Calculated properties

AuCu3-type YSn3 (Pm-3m) was studied in PBE, where its enthalpy of formation equals -0.43 eV atom⁻¹. Experimentally, it has a formation enthalpy of -209.2 kJ/mol (calorimetry). Hf4TiN5 (C2/m) was studied in PBEsol, where its enthalpy of formation equals -1.96 eV atom⁻¹. Li4NBr (P-43m, #215) was studied in revPBE, where its enthalpy of formation equals -0.53 eV atom⁻¹. Li5VNi4O10 (R-3m, #166) was studied in PBE+U, where its enthalpy of formation equals -1.71 eV atom⁻¹.